Calculated properties

formula & symmetry & case & method & calculated E$_{gap}$ [eV] & lab value \\
\hline
Ag2InGaS4 & I-4 & -2.4% uniaxial strain along [001] & PBE+D3(BJ) & 0.67 & - \\
MgZnO2 & P-4m2 & -3% biaxial strain in the (001) plane & PBEsol & 2.01 & MgZnO2 (alloy, P63mc): band gap = 4.5 eV (film) \\
Ir-Co compound IrCo$_{3}$ & Pm$\bar{3}$m, cubic & - & PW91 & 0.00 & - \\
indium gallium antimonide (In$_{5}$GaSb$_{6}$) & C2/m, monoclinic & at p = 1 GPa & PBE & 0.00 & - \\
Cd$_{2}$SSe & P3m1, trigonal & - & LDA & 0.51 & - \\
Hf3ZrO8 & I-42m & - & TPSS & 4.55 & - \\
cadmium zinc oxide (CdZn$_{4}$O$_{5}$) & I$\bar{4}$m2, tetragonal & - & HSEsol & 1.76 & - \\
gallium aluminum arsenide (GaAlAs$_{2}$) & Pmc2$_{1}$, orthorhombic & - & PBE+D4 & 1.06 & - \\
gamma-TaNO & - & uniaxial [100] strain of -1.6% & PBEsol & 2.08 & unstrained TaNO (C2/m): band gap = 2.03 eV (powder, optical) \\
indium selenide (In$_{2}$Se) & I4/mmm, tetragonal & - & PW91 & 0.00 & - \\
cubic perovskite CaCsCl$_{3}$ & - & +1.5% (110) biaxial strain & HSEsol & 6.41 & - \\
Ga$_{3}$As$_{2}$Sb & Imm2, orthorhombic & -0.75% (001) biaxial strain & PBE & 0.18 & - \\
CaGeCl$_{4}$ & P4/nmm, tetragonal & - & HSE06@PBE & 4.11 & - \\
Be10ZnCdO12 & P1 & +3% biaxial strain in the (010) plane, other dimensions held & HSE06@PBE & 4.66 & - \\
titanium vanadium niobium oxide (TiV$_{2}$NbO$_{8}$) & Cmmm, orthorhombic & +2.4% (100) biaxial strain & LDA & 0.00 & - \\
Hf$_{2}$S$_{3}$Se & P3m1, trigonal & +1.5% (0001) biaxial strain & HSE06 & 1.47 & - \\